Computed values

According to r2SCAN, tetragonal Mn2AlIn (P4/mmm, #123) has a mean atomic volume of 16.1 Å³/atom.

According to HSE06, zircon-type LuVO4 (I41/amd) (+3% biaxial strain in the (001) plane, other dimensions held) has a CBM effective mass of 1.14 mₑ.

According to PBEsol, rhombohedral NaAg2AlCl6 (R3, #146) (+1.6% biaxial strain in the (10-10) plane) has a CBM effective mass of 0.33 mₑ.

At the PBEsol level, Ba5Bi2OTe (P4/mmm) shows a hole conductivity effective mass (directional harmonic mean) of 0.155 mₑ, a Hill shear modulus of 19.11 GPa, an E_Hill of 48.31 GPa, a C11 of 66.71 GPa and a C12 of 20.96 GPa.

At the PBEsol+SOC level, cubic CrHf2Pd (Fm-3m, #225) shows a density of electronic states g(E) within roughly 0.2 eV on either side of the Fermi level of 0.742 states/eV per atom.

At the r2SCAN level, Na2ScRuO6 (P4/mmm) (P4/mmm order with 33% unlike pairs) shows a largest local spin magnetic moment μ_spin of 0.385 μB and a relative energy vs. Fm-3m ordering of 156.4 meV per atom.

At the SevenNet-0 (machine-learned potential) level, stannite copper cadmium tin sulfide shows a mean atomic volume of 21.8 Å³/atom.

According to r2SCAN+D3(BJ), orthorhombic C12H14Ru (P212121, #19) has a unit cell dimension a of 5.847 Å, a b-axis length of 7.880 Å, a lattice constant c of 19.67 Å, a density of 1.901 g/cm³, an avg. NN distance rNN of 1.125 Å and a min. H–1NN distance of 1.081 Å. In the lab, it shows a = 5.953, b = 7.958, c = 19.791 Å (single crystal, 100 K, single-crystal X-ray diffraction, on the paper's own axes).

At the r2SCAN level, hexagonal Sc2PSb (P63/mmc, #194) (on the lattice of Sc2PBi) shows a density of electronic states g(E) within roughly 0.2 eV on either side of the Fermi level of 0.289 states/eV per atom, a Hill shear modulus of 47.71 GPa, an E_Hill of 118.2 GPa, a C11 of 121.2 GPa, a C12 of 41.74 GPa and a C13 of 54.15 GPa.

At the TM level, BaIr2Ga5 (Immm) shows a density of electronic states g(E) within roughly 0.2 eV on either side of the Fermi level of 0.427 states/eV per atom.

At the HSE06 level, Cu3AgTiTe4 (I222) (-0.8% biaxial strain in the (001) plane) shows a calculated smallest valence-to-conduction band gap at the same k-point of 1.797 eV.

According to SG4, monoclinic CuCaAlSe3 (Cm, #8) has a lowest ω_opt(Γ) (< 0 if imaginary) of 27.36 cm⁻¹.